DFT results

formula; symmetry; case; experiment; theory; remark; result
BiMnO3; R3m; -; BiMnO3 (monoclinic distorted perovskite, C2/c): band gap 0.9 eV (powder, soft X-ray emission and absorption); AM05; -; calculated band gap E_g 0.00 eV
TiTaGe2Si2; F222; -; -; r²SCAN+rVV10; -; density of states within about 0.2 eV of the Fermi energy 0.268 states/eV per atom
hafnium titanium nitride (Hf3Ti5N8); P4mm; -; -; r2SCAN; doubtful: it includes the strain energy of another functional's geometry; E_form -1.96 eV atom⁻¹
In3AsSb2; Imm2; -; -; PBEsol; -; cell volume per atom 32.4 A^3/atom
BaAu4S6; R-3m; -; -; PET-MAD-S 1.6 (machine-learned potential); -; "elastic stiffness coefficient c11 -121.1 GPa; elastic stiffness coefficient c12 190.0 GPa; elastic stiffness coefficient c13 20.73 GPa; elastic stiffness coefficient c33 40.33 GPa; elastic stiffness coefficient c44 -42.09 GPa"
intermetallic Li2MgGa; P63/mmc; -; -; PBEsol; -; incompressibility 31 GPa
HfTiGe2Si2; F222; uniaxially strained by -1% along [100]; -; PBEsol; -; "density of states within about 0.2 eV of the Fermi energy 0.349 states/eV per atom; uniaxial normal stress (compression negative) -2.535 GPa"
cubic GaSb; -; -; bulk modulus 56 GPa (zincblende); LDA; -; incompressibility 56 GPa
CuAuReCl6; R3; -; -; PW91; -; magnetization M 0.33 μB per atom
calcium lead tin oxide (CaPbSn2O6); Pmm2; -; -; SevenNet-l3i5 (machine-learned potential); -; cell volume per atom 14.0 A^3/atom
iron niobium oxide (Fe2Nb2O7); Ima2; -; -; PBE+U; -; magnetization M 0.00 μB per atom
cadmium mercury zinc oxide (CdHg3Zn2O6); P3m1; P = 9 GPa; -; r2SCAN; -; cell volume per atom 14.1 A^3/atom